Computed values

## gamma-silicon nitride
HSEsol results
calculated band gap Eg: 4.68 eV
measured: band gap 4.8 eV (c (cubic))

## altaite (lead telluride)
GW (G₀W₀@PBE) results
calculated band gap Eg: 1.09 eV
measured: band gap 0.29 eV (cubic, 300 K)

## CdZnO2 (space group P3m1)
hybrid DFT (HSE06) results
calculated band gap Eg: 1.47 eV

## LaNbO4 (space group P-4m2), on the lattice of YNbO4
RPBE results
calculated band gap Eg: 1.14 eV
measured: unstrained LaNbO4 (monoclinic fergusonite, C2/c): band gap 4.35 eV (powder, UV-vis diffuse reflectance)

## NbMo3S7Se (space group P3m1)
rev-vdW-DF2 results
calculated band gap Eg: 0.00 eV

## tungsten(VI) oxide (space group Cmcm)
r2SCAN+rVV10 results
calculated band gap Eg: 1.70 eV
measured: WO3 (P21/c): band gap 2.6 eV (bulk)

## YPtSb (space group F-43m)
GW (G₀W₀@PBE) results
calculated band gap Eg: 0.68 eV
measured: band gap 0.16 eV (high-temperature resistivity)

## ordered Hf0.5Zr0.5SnS4, atomically thin sheet
hybrid DFT (HSE06) results
calculated band gap Eg: 2.16 eV

## ordered In0.5Al0.5N (space group P3m1), (0001) biaxial strain, ε∥ = +4.5%, ε⊥ = 0
HSE06@PBE results
calculated band gap Eg: 1.58 eV
measured: In0.5Al0.5N (alloy, wurtzite, P63mc): optical gap 2.56 eV (film, sputtered on sapphire, degenerate n-type 10^20-10^21 cm-3, Burstein-Moss shifted)

## PbMnSe2 (space group I41/amd), on the lattice of CaMnSe2
hybrid DFT (HSE06) results
calculated band gap Eg: 0.85 eV

## Mg3PAs (space group Cmme), +2.4% uniaxial deformation along [001]
GW (G₀W₀@PBE) results
calculated band gap Eg: 0.94 eV

## ZrMoSiGe (space group P4/mmm)
DFT (PBEsol) results
calculated band gap Eg: 0.00 eV